Calculated properties

Formula; Space group; System; Method; Result; measured
strontium iodide; Fm-3m, cubic; -; DFT-PBEsol; mean atomic volume 41 Å³/atom; SrI2 (Pbca): volume = 41.18 Å³/atom (diffraction)
CMoNbSi; P3m1, trigonal; -; AM05; "ρλ figure of merit for basal-plane transport 12.35 10⁻¹⁶ Ω m²; ρ_0λ along c 11.17 10⁻¹⁶ Ω m²"; -
Ge5C; I-4m2; -; DFT-PBE; mean atomic volume 20 Å³/atom; -
zinc blende aluminum phosphide; F-43m, cubic; pressure: 3 GPa; DFT-PBEsol; "Tr(κ_L)/3 at room temperature 89.84 W/(m·K); isotopically pure lattice thermal conductivity κ_pure at room temperature, averaged over x, y and z 89.84 W/(m·K)"; AlP (zincblende, F-43m) at ambient pressure: thermal conductivity = 90 W/(m K) (298 K)
rock-salt TiC; Fm-3m; -; MS2; average DOS within approximately ±0.2 eV of the Fermi level 0.131 states/eV per atom; -
fluorite CdF2; Fm-3m; -; PET-OMat-S (machine-learned potential); mean atomic volume 14 Å³/atom; volume = 13.03 Å³/atom (diffraction)
wurtzite ZnS; P63mc; -; PW91; lowest zone-centre optic mode frequency (negative when imaginary) 71.28 1/cm; -
wurtzite mercury selenide; -; -; DFT-PBE; mean atomic volume 31 Å³/atom; HgSe (F-43m): volume = 27.98 Å³/atom (diffraction)
MoSeTe; R3m, rhombohedral; -; DFT (LDA); hole effective mass m_h* harmonically averaged over directions 1.034 m₀; -
MgZnSe2; P3m1; -1.5% biaxial strain in the (0001) plane; DFT-PBEsol; "isotropic aggregate V_S 2.084 km/s; elastic Debye temperature θ_D 242.9 K"; -
AlGaP2; R3m, rhombohedral; -; DFT-PBEsol; bulk modulus B_0 86 GPa; -
rock-salt ScP; Fm-3m; -; DFT-PBE; bulk modulus B_0 99 GPa; -